{"compound": "YInAlN3", "space_group": "P2_1", "system": "[100]–[010] shear strain: +1.2%", "method": "PBEsol", "mean distance to the nearest neighbour [Å]": 1.997, "shortest distance from N to its first shell of neighbours [Å]": 1.883, "longest distance from N to its first shell of neighbours [Å]": 1.922}
{"compound": "MnFe7", "space_group": "Cmmm", "method": "SevenNet-l3i5 (machine-learned potential)", "remark": "without LO-TO splitting", "highest zone-center phonon [cm-1]": 279}
{"compound": "Mg3Pb5O8", "space_group": "Imm2", "method": "PBEsol", "formation energy [eV/atom]": -1.57}
{"compound": "ordered Ta1.5Nb0.5Se5", "space_group": "Pm", "method": "RPBE", "theoretical band gap [eV]": 0.50}
{"compound": "IrRhAl2", "space_group": "P4/mmm", "method": "r²SCAN", "remark": "without LO-TO splitting", "highest zone-center phonon [cm-1]": 431}
{"compound": "FeCoB2", "space_group": "Pmn2_1", "system": "+1.5% (001) biaxial strain", "method": "PET-OMat-S (machine-learned potential)", "volume [Å³/atom]": 8.0}
{"compound": "aluminium antimonide", "method": "B3PW91", "theoretical smallest direct gap [eV]": 2.413, "experimental value": "smallest direct gap = 2.4 eV (zincblende)"}
{"compound": "ordered TiNiGe0.5Si0.5", "space_group": "P2_1/m", "system": "+1% biaxial strain parallel to (010), zero out-of-plane strain", "method": "PBEsol", "remark": "doubtful: the average over energy may be far from the value at the Fermi level itself, and can even change the other way", "density of states within about 0.4 eV of the Fermi level [states/eV per atom]": 0.553}
{"compound": "dipotassium hexachlorotungstate", "space_group": "Fm-3m", "method": "PBEsol", "formation energy [eV/atom]": -1.38, "experimental value": "formation enthalpy = -1380 kJ/mol (single crystal, 298 K)"}
{"compound": "ordered Rb1.5K1.5AgO", "space_group": "P-4m2", "method": "PBE", "remark": "doubtful: the gap is so narrow that the bands may be inverted", "electron effective mass [m_e]": 0.29}
{"compound": "rock-salt silver monochloride", "space_group": "Fm-3m", "method": "vdW-DF-C09", "volume [Å³/atom]": 20.5, "experimental value": "volume = 21.33 Å³/atom (diffraction)"}
{"compound": "hexagonal gallium monophosphide", "method": "PBEsol", "elastic constant C13 [GPa]": 35.41, "elastic constant C33 [GPa]": 188.3, "elastic constant C44 [GPa]": 42.62, "Poisson's ratio (Hill average)": 0.242, "Vickers hardness (empirical estimate) [GPa]": 7.927, "longitudinal speed of sound in a polycrystal [km/s]": 6.088, "experimental value": "GaP (F-43m): Poisson's ratio = 0.31 (single crystal), nanoindentation hardness = 10.9 GPa (load 0.01 N), longitudinal speed of sound = 6.32 km/s (298 K)"}
{"compound": "GeSc2Se2Te2", "space_group": "Imm2", "system": "-2.4% [001] uniaxial strain", "method": "PET-OMAD-S (machine-learned potential)", "volume [Å³/atom]": 24.9}
{"compound": "HfSSe", "space_group": "P3m1", "method": "PBE+D3(BJ)", "lattice constant a [Å]": 3.661, "lattice constant c [Å]": 5.934, "density [g/cm³]": 6.979, "mean distance to the nearest neighbour [Å]": 2.583}
{"compound": "Fe2CoMnNi4", "space_group": "Pmmm", "method": "optB88-vdW", "remark": "doubtful: it includes the strain energy of another functional's geometry", "formation energy [eV/atom]": -0.01}
{"compound": "beta-Si3N4", "space_group": "P63/m", "system": "-1.2% uniaxial strain along [1-100]", "method": "PBEsol", "electron effective mass [m_e]": 0.50, "experimental value": "Si3N4 (amorphous): electron mass = 0.5 m_e (film, approximate value)"}
{"compound": "Li8WO6", "space_group": "R-3", "method": "LDA", "volume [Å³/atom]": 8.3}
{"compound": "RuCoNi2Al4", "space_group": "R-3m", "method": "SevenNet-0 (machine-learned potential)", "bulk modulus [GPa]": 173}
{"compound": "ordered Ga0.5Al0.5P", "space_group": "R3m", "system": "[0001]–[1-100] shear strain: +2.4%", "method": "PBEsol", "remark": "without LO-TO splitting", "highest zone-center phonon [cm-1]": 456}
{"compound": "Cr3Ge", "space_group": "Pm-3m", "system": "-0.75% biaxial strain in the (111) plane", "method": "PBE", "density of states within about 0.2 eV of the Fermi level [states/eV per atom]": 1.361, "mean Fermi velocity [10⁵ m/s]": 2.363, "energy relative to the unstrained cell [meV/atom]": 1.211, "mean in-plane stress, positive in tension [GPa]": -2.309}
{"compound": "ScInGa2O6", "space_group": "R3", "system": "P = 3 GPa", "method": "PBEsol", "lattice constant a [Å]": 5.200, "lattice constant c [Å]": 13.67, "density [g/cm³]": 6.150, "mean distance to the nearest neighbour [Å]": 1.962, "shortest distance from O to its first shell of neighbours [Å]": 1.931, "longest distance from O to its first shell of neighbours [Å]": 2.246}
{"compound": "HgPBr", "space_group": "Cm", "system": "+0.75% (001) biaxial strain", "method": "PBE+D3(BJ)", "theoretical band gap [eV]": 0.00}
{"compound": "wurtzite aluminium arsenide", "space_group": "P6_3mc", "method": "GFN1-xTB (tight binding)", "elastic constant C44 [GPa]": 22.05, "Poisson's ratio (Hill average)": 0.321, "Vickers hardness (empirical estimate) [GPa]": 4.142, "longitudinal speed of sound in a polycrystal [km/s]": 5.158, "transverse speed of sound in a polycrystal [km/s]": 2.651, "elastic Debye temperature [K]": 317.0, "experimental value": "AlAs (F-43m): longitudinal speed of sound = 5.7 km/s (approximate, derived from GaAs/AlAs superlattice line frequencies with elastic model, along growth axis, Raman folded acoustic phonons), Debye temperature = 416 K (single crystal); AlAs (zincblende, F-43m): Poisson's ratio = 0.3, Vickers hardness = 5 GPa"}
{"compound": "FeNbS4", "space_group": "P-6m2", "method": "PET-OMat-S (machine-learned potential)", "remark": "doubtful: it includes the strain energy of another functional's geometry", "formation energy [eV/atom]": -0.61}
{"compound": "Cr3Co3Ir2", "space_group": "P-6m2", "system": "-0.8% (0001) biaxial strain", "method": "LDA", "strain normal to the (0001) plane [%]": 0.513}
{"compound": "Li2CoSnS4", "space_group": "Fmm2", "method": "MACE-MPA-0 (machine-learned potential)", "bulk modulus [GPa]": 38}
{"compound": "Hf2ZrMoO8", "space_group": "P2", "method": "r²SCAN", "magnetic moment [μB/atom]": 0.17}
{"compound": "Hf9ReMn3As", "space_group": "P6_3/mmc", "method": "PBE", "lattice constant a [Å]": 8.546, "lattice constant c [Å]": 8.378}
{"compound": "ordered MoS0.5Se0.5Te", "space_group": "P3m1", "system": "+0.75% (0001) biaxial strain", "method": "PBE+D3(BJ)", "energy relative to the unstrained cell [meV/atom]": 1.305, "mean in-plane stress, positive in tension [GPa]": 1.482}
{"compound": "ordered K0.5NaLi0.5O", "space_group": "I4mm", "method": "PBEsol+D4", "remark": "doubtful: the cell is unstable against strain in DFT", "elastic constant C11 [GPa]": 65.47, "elastic constant C12 [GPa]": 1.19, "elastic constant C13 [GPa]": 26.10, "elastic constant C33 [GPa]": 64.61, "elastic constant C44 [GPa]": -6.67}
{"compound": "Sn3GeO8", "space_group": "Pmmm", "system": "-1.5% biaxial strain in the (001) plane", "method": "PBEsol", "remark": "doubtful", "energy relative to the unstrained cell [meV/atom]": 9.952}
{"compound": "MgAl2ZrO6", "space_group": "R32", "method": "MACE-MPA-0 (machine-learned potential)", "remark": "without LO-TO splitting", "highest zone-center phonon [cm-1]": 733}